{"compound": "Ni5Pt4", "space_group": "No. 139", "system": "(100) face, thickness t = 15.6 Å", "method": "GGA-PBEsol", "E_vac − EF [eV]": 4.98}
{"compound": "AlAgZr", "space_group": "No. 194", "system": "(11-20) face, thickness t = 6.8 Å", "method": "r²SCAN+rVV10", "E_vac − EF [eV]": 4.52}
{"compound": "Heusler AlAu2Sc", "system": "(110) face, thickness t = 9.2 Å", "method": "HSE", "density of states N(E) averaged over approximately EF ± 0.2 eV [states/eV per atom]": 0.362}
{"compound": "Ni2ScLaSi2", "space_group": "No. 164", "system": "(11-20) face, thickness t = 6.2 Å", "method": "HSE", "density of states N(E) averaged over approximately EF ± 0.2 eV [states/eV per atom]": 0.406}
{"compound": "Zr4InC2S", "space_group": "P-6m2", "system": "neutral C vacancy, 32-atom cell, from the pure elements", "method": "MS0", "remark": "doubtful: it includes the strain energy of another functional's geometry", "E_f [eV]": 3.20}
{"compound": "Zr6HfSc", "space_group": "No. 38", "system": "V(Hf)⁰ center, 32-atom supercell", "method": "r²SCAN", "mean outward displacement of first-shell atoms from the defect site [Å]": 0.004, "largest displacement magnitude among host-lattice atoms [Å]": 0.053}
{"compound": "Ag2CuSnSe4", "space_group": "I-4", "method": "GGA-PBEsol", "density of states N(E) averaged over approximately EF ± 0.2 eV [states/eV per atom]": 0.560, "G_Hill [GPa]": 13.42, "Hill-averaged Young's modulus [GPa]": 37.52, "c11 [GPa]": 72.06, "c12 [GPa]": 57.63, "c13 [GPa]": 55.52}
{"compound": "SnMgP", "space_group": "No. 166", "method": "r²SCAN", "mean atomic volume [A^3/atom]": 26.4}
{"compound": "ordered Hf0.25Ti0.75As0.5P0.5", "space_group": "No. 156", "method": "PET-MAD-S 1.6 (machine-learned potential)", "mean atomic volume [A^3/atom]": 16.8}
{"compound": "Zn2MgS2Se", "space_group": "No. 44", "system": "(100) face, thickness t = 7.8 Å", "method": "PET-OMat-S (machine-learned potential)", "γ_surf [J m⁻²]": 0.38}
{"compound": "Hf3Nb3TiC7", "space_group": "Cm", "method": "optB86b-vdW", "density of states N(E) averaged over approximately EF ± 0.4 eV [states/eV per atom]": 0.263}
{"compound": "Zn5NiTi2", "space_group": "No. 139", "system": "Ti(Zn)⁰ center (next to 4 Ni and 8 Zn), 32-atom host supercell, chemical potentials taken from the elemental phases", "method": "HSE", "remark": "doubtful: it includes the strain energy of another functional's geometry", "E_f [eV]": 0.20}
{"compound": "Ta2N", "space_group": "P-31m", "system": "(10-11) surface, 10.0 Å film", "method": "r²SCAN", "density of states N(E) averaged over approximately EF ± 0.2 eV [states/eV per atom]": 0.567}
{"compound": "InKO2", "space_group": "No. 194", "system": "(11-20) face, thickness t = 6.6 Å", "method": "r²SCAN", "IP [eV]": 4.50}
{"compound": "Bi3Mg4Rb4As", "space_group": "No. 107", "method": "r²SCAN", "excess enthalpy over a mechanical mixture of P4/nmm RbMgAs and P4/nmm RbMgBi [meV atom⁻¹]": 13.71}
{"compound": "AgScSe2", "space_group": "No. 113", "method": "r²SCAN", "length of lattice vector a [Å]": 6.585, "unit cell dimension c [Å]": 4.044}
{"compound": "Sc4InBiN2", "space_group": "P-6m2", "system": "(11-20) surface, 8.2 Å film", "method": "BEEF-vdW", "E_vac − EF [eV]": 3.65}
{"compound": "CoNb", "space_group": "No. 62", "system": "(010) face, thickness t = 4.0 Å", "method": "MACE-MPA-0 (machine-learned potential)", "γ_surf [J m⁻²]": 2.26}
{"compound": "diamond cubic tin", "system": "Nb(Sn) center, doped with 12.5% niobium", "method": "r²SCAN", "density of states N(E) averaged over approximately EF ± 0.4 eV [states/eV per atom]": 0.552}
{"compound": "Pb3SeTe2", "space_group": "Pmmn", "method": "HSE", "formation energy per atom [eV per atom]": -0.51}
{"compound": "Nb2TiSnS8", "space_group": "No. 8", "system": "sheet, 1 ML", "method": "r²SCAN+D3(BJ)", "cleaving energy [J m⁻²]": 0.41}
{"compound": "ZrScS", "space_group": "No. 129", "system": "(100) face, thickness t = 3.6 Å", "method": "HSE", "remark": "doubtful", "E_vac − EF [eV]": 3.20}
{"compound": "Al8YCa3", "space_group": "No. 156", "method": "EV93", "density of states N(E) averaged over approximately EF ± 0.4 eV [states/eV per atom]": 0.516}
{"compound": "scandium aluminate", "space_group": "No. 11", "method": "rigid-ion Morse (force field)", "mean atomic volume [A^3/atom]": 11.6, "experiment": "ScAlO3 (Pnma): volume 9.30 Å³/atom (293 K, diffraction)"}
{"compound": "beta-SeO2", "space_group": "Pmc21", "system": "Fe substituting for Se (site 1 of 2), 25% Fe", "method": "rVV10", "total spin magnetic moment of the cell [μB]": 4, "maximum spin magnetic moment on a single atom [μB]": 2.727}
{"compound": "Pb2HgBr4", "space_group": "No. 12", "system": "(110) face, thickness t = 12.7 Å", "method": "HSEsol", "conduction band minimum below the vacuum level [eV]": 3.83}
{"compound": "Pt5Mg2P2", "space_group": "No. 123", "method": "HSE03", "density of states N(E) averaged over approximately EF ± 0.4 eV [states/eV per atom]": 0.196}
{"compound": "Ru4YP2", "space_group": "No. 136", "system": "(001) face, thickness t = 9.4 Å", "method": "GGA-PBEsol", "γ_surf [J m⁻²]": 2.53}
{"compound": "VLi3OF5", "space_group": "No. 1", "system": "Sc(V) center, sublattice concentration 1/4", "method": "DD-RSH-CAM", "theoretical energy gap between occupied and unoccupied states [eV]": 5.317, "total spin magnetic moment of the cell [μB]": 2, "maximum spin magnetic moment on a single atom [μB]": 0.869}
{"compound": "In3As2Sb", "space_group": "No. 164", "system": "As(In)⁰ center (next to 6 As), 24-atom host supercell, chemical potentials taken from the elemental phases", "method": "PET-MAD-S 1.6 (machine-learned potential)", "E_f [eV]": 0.91}
{"compound": "Sc3GeTe2", "space_group": "No. 70", "system": "(010) face, thickness t = 8.5 Å", "method": "GGA-PBEsol", "density of states N(E) averaged over approximately EF ± 0.2 eV [states/eV per atom]": 0.390}
{"compound": "monoclinic zinc diarsenide", "system": "(001) face, thickness t = 3.9 Å", "method": "HSE", "theoretical minimum direct energy gap [eV]": 1.131, "experiment": "bulk ZnAs2 (P21/c): band gap 0.9 eV (298 K)"}